According to HLE16, ZnO(001) [Pnma] (film thickness 7.8 Å) has a valence band maximum below the vacuum level of 6.98 eV. Experiment gives ZnO (P63mc) an ionisation energy of 7.82 eV (photoemission threshold).
According to DFT-PBEsol, LaYBC2 [I4mm] has a softest optical mode frequency at q = 0 (negative if unstable) of 114.3 cm-1.
At the DFT (LDA) level, Ag3Sn [Imm2] (remark: doubtful: it includes the strain energy of another functional's geometry) shows a formation energy of 0.03 eV/atom. In the lab, Ag3Sn (Pmmn) shows a formation enthalpy of -18.76 kJ/mol, or -0.04862 eV/atom (298.15 K, solid-state EMF at 327-427 K).
According to DFT-r2SCAN, Ca4PdAg [P4/mcc] has an atomic volume of 29.4 Å³ per atom.
According to DFT-r2SCAN, In-site Cd (site 2 of 3) in Ba2Pd3AgIn4 [C222] (1-in-12 replacement) has a substitution energy E_sub of 0.35 eV.
According to DFT-HSE06, a (110) film of ZrRhCuIn (about 9 Å thick, with Ag for the outermost Cu) has a calculated Eg of 0.00 eV.
According to SCAN+rVV10, a neutral Mn vacancy in AgMnO2 [C2/m] (pure-element reservoirs, 36-atom supercell) (remark: not the ground state; doubtful: it includes the strain energy of another functional's geometry) has a formation energy of 3.95 eV.
At the DFT-r2SCAN level, Ga substituting for Al (site 6 of 7) in Ti4ZnAl11 [P4mm] (9.09% Ga) shows a density of states within about 0.4 eV of the Fermi energy of 0.329 states/eV per atom.
At the HSE06+D3(BJ) level, a 2D slab of PtTa2S6 [C2/m] (2 ML) shows an E_vac − EF of 5.74 eV.
At the DFT-r2SCAN level, Ge-site vanadium in half-Heusler TiPtGe [F-43m] (25% V-doped) shows a lattice parameter a of 5.990 Å, a mean dopant–neighbour distance over the 4 closest atoms of 2.586 Å and a lattice volume change on a per-atom basis of 2.033 %.
According to MACE-MPA-0 (machine-learned potential), a neutral Au vacancy in BaAu2AgGa [I-4m2] (pure-element reservoirs, 25-atom supercell) has a formation energy of 0.62 eV.
At the DFT-r2SCAN level, SrMg2SnSi(100) [I4mm] (film thickness 4.6 Å) shows a mean distance to the closest neighbouring atom of 2.767 Å, a separation of the film's two opposite outermost atomic planes of 2.477 Å and a minimum interatomic distance of 2.645 Å.
At the PET-OMat-S (machine-learned potential) level, LiFeCl4 [I-4] (remark: doubtful: it relaxed to a cell whose proportions differ from the given one's by over 8%) shows an elastic modulus C44 of 4.45 GPa, a polycrystalline Poisson's ratio ν (Hill average) of 0.174, a vL (polycrystal) of 2.061 km/s, a transverse elastic wave velocity in the polycrystal of 1.295 km/s and a Debye temperature ΘD from the average sound velocity of 136.1 K.
According to DFT-r2SCAN, B1 GaP(001) (film thickness 12.7 Å) has an E_vac − EF of 4.87 eV. Measurements on GaP (F-43m) find a work function of 4.7 eV.
According to r2SCAN+SOC, Y2Pd2In [P4/mbm] has an atomic volume of 22.0 Å³ per atom.
At the SevenNet-l3i5+D3(BJ) (machine-learned potential) level, a neutral O vacancy (site 4 of 4) in O2I [P21/c] (24-site supercell, μ_O at the O-rich limit) shows a formation energy of 1.25 eV.